Computed values

compound  space group  theory  remark  result  expt.
MgGa₂SiN₄  I4̄2m  HSE06  -  calculated minimum direct energy gap 4.42 eV  -
Sr₂SnO₄  P4₂/ncm  HSE06  -  calculated minimum direct energy gap 4.57 eV  Sr2SnO4 (Cmce): optical gap 4.6 eV (roughly, at an unstated temperature, by optical absorption)
perovskite HoScO₃  -  HSE06  4f levels left out  calculated minimum direct energy gap 6.43 eV; calculated electronic band gap E_g with SOC included 6.42 eV  HoScO3 (Pnma): band gap 5.95 eV (film, ellipsometry)
BiNbO4  Pnna  r²SCANh  -  calculated minimum direct energy gap 4.37 eV; calculated electronic band gap E_g with SOC included 4.07 eV; ρ 7.29 g/cm^3; E_hull (compound itself excluded from the hull) -43 meV/atom  band gap 3.08 eV (powder, diffuse reflectance); BiNbO4 (phase not stated): density 7.297 g/cm³ (from XRD lattice parameters); BiNbO4 (P-1): optical gap 3.36 eV (at an unstated temperature, by diffuse reflectance, on a polycrystal)
AgZn₂InTe₄  I4̄2m  r²SCANh  -  calculated minimum direct energy gap 1.58 eV; calculated electronic band gap E_g with SOC included 1.33 eV; ρ 5.76 g/cm^3; E_hull (compound itself excluded from the hull) 10 meV/atom  -
DySiO  R3̄m  HSE06  4f levels left out  calculated minimum direct energy gap 1.59 eV  -
Sc₆TeO₁₂  R3̄  HSE06  -  calculated minimum direct energy gap 5.57 eV; calculated electronic band gap E_g with SOC included 5.58 eV; ρ 4.55 g/cm^3; E_hull (compound itself excluded from the hull) -15 meV/atom  -
LiTl₃Mo₂O₈  P6₃mc  HSE06  -  calculated minimum direct energy gap 4.78 eV  -
Y3Au3Sb4  I-43d  HSE06  -  calculated minimum direct energy gap 1.12 eV; calculated electronic band gap E_g with SOC included 0.90 eV; ρ 9.26 g/cm^3; E_hull (compound itself excluded from the hull) -59 meV/atom  density 9.35 g/cm³ (directly measured density)
CuAu-ordered InGaP₂  -  B3LYP  -  calculated minimum direct energy gap 1.66 eV; calculated electronic band gap E_g with SOC included 1.62 eV; ρ 4.29 g/cm^3; E_hull (compound itself excluded from the hull) 30 meV/atom  Ga0.5In0.5P (alloy, F-43m): band gap 1.9 eV (298 K, direct, random alloy (disordered Ga/In))
In2GeSe  I-42d  HSE06  -  calculated minimum direct energy gap 0.49 eV  -
LiTaF6  R-3  HSE06  -  calculated minimum direct energy gap 8.71 eV  -
KCuO₂  Cmcm  r²SCAN+U  -  calculated minimum direct energy gap 1.86 eV  -
Al2GeO5  Pnnm  HSE06  -  calculated minimum direct energy gap 5.74 eV; calculated electronic band gap E_g with SOC included 5.74 eV; ρ 3.80 g/cm^3; E_hull (compound itself excluded from the hull) 9 meV/atom  -
AsSeS  C2/m  HSE06  -  calculated minimum direct energy gap 1.06 eV  -
ZnAs2  P21/c  HSE06  -  calculated minimum direct energy gap 0.92 eV; calculated electronic band gap E_g with SOC included 0.90 eV  band gap 0.9 eV (298 K), band gap 0.92 eV